Simulation summary

Q: What does DFT-LDA give for zinc-blende mercury telluride?
A: The volume per atom is 33.9 A^3/atom.
As measured, it has a volume of 34.01 Å³/atom (diffraction).

Task: estimate the GGA-PBE result for anatase-type SnO2 [I41/amd].
Answer: calculated minimum direct energy gap 1.955 eV
Experimentally, SnO2 (rutile, P42/mnm) has a band gap of 3.7 eV.

Task: estimate the PET-OMat-S (machine-learned potential) result for PbSi₅C₆ [P3m1, trigonal].
Answer: elastic tensor component C44 107.2 GPa

Task: estimate the HSE06@PBE result for BAl₃As₄ [Amm2, orthorhombic] (+3% biaxial strain parallel to (100)).
Answer: calculated band gap 0.85 eV